crystal, symmetry, case, method, remark, calculated band gap [eV], experiment
Hf₂S, #194, -, HSE12s+SOC, -, 0.00, -
MgSbAs, #33, -, HSE06, -, 1.21, -
TiPS, #129, fixed ZrPS cell, HSE06, -, 0.00, -
zircon-type YPO₄, -, -, HSE06, -, 7.85, "optical gap 8.55 eV (powder, 7 K, exciton peak in VUV luminescence excitation spectrum)"
ordered Sc₀.₅Ga₀.₅N, #166, "+2% strain along [0001], no Poisson relaxation", DD-RSH-CAM, -, 2.79, -
Ti2Ni2InBi, I-42d, -, HISS, -, 0.46, -
In₂AlGaP₂Sb₂, #8, under biaxial strain of -2.4% in the (010) plane, TPSSh, -, 1.22, -
cubic perovskite RbZnF₃, -, -, LDA, -, 3.74, -
CdSrMgMoO₆, #216, -, r2SCANh, -, 1.74, -
RuSn₂, #140, under biaxial strain of -2% in the (110) plane, WC, -, 0.00, -
YCuSe2, P2/m, -, HSE06, -, 1.64, -
double perovskite Ba₂ZnWO₆, -, -, MS2, -, 3.13, -
InGa₃Se₄Te₂, #8, -, HSE06, -, 1.46, -
full-Heusler YPd₂Sn, -, under an applied pressure of 10 GPa, PBEsol+SOC, -, 0.00, "YPd2Sn (Fm-3m) at ambient pressure: band gap 0 eV (a metal, no gap)"
AlGeS2, R-3m, -, PBEsol, -, 0.00, -
chalcopyrite AgGaS2, I-42d, -, r²SCAN, -, 1.54, "band gap 2.7 eV (300 K, thermal gap)"
Ta₄Zr, #2, -, AM05, -, 0.00, -
Au₃Zn, #194, -, r2SCAN+rVV10, -, 0.00, -
HfTaGe, #139, -, HSE06, -, 0.00, -
Ca2LuWO6, C2/m, -, HISS, -, 0.00, -
Ba₂ZrSnO₆, #148, -, DD-r2SCANH, -, 7.01, "BaZr0.5Sn0.5O3 (alloy, Pm-3m): band gap 4.2 eV (UV-vis diffuse reflectance at room temperature)"
InAlAsSb, #25, -, QSGW, "doubtful: the k-mesh, or the interpolation on it, may be too coarse", 1.06, -
ordered Hf₀.₇₅Ti₀.₂₅P, #156, under an applied pressure of 2.5 GPa, HSE06, -, 0.00, -
Pb4S3Te, R3m, -, r2SCAN+SOC, doubtful: it relaxed to a cell whose proportions differ from the given one's by over 8%, 0.59, -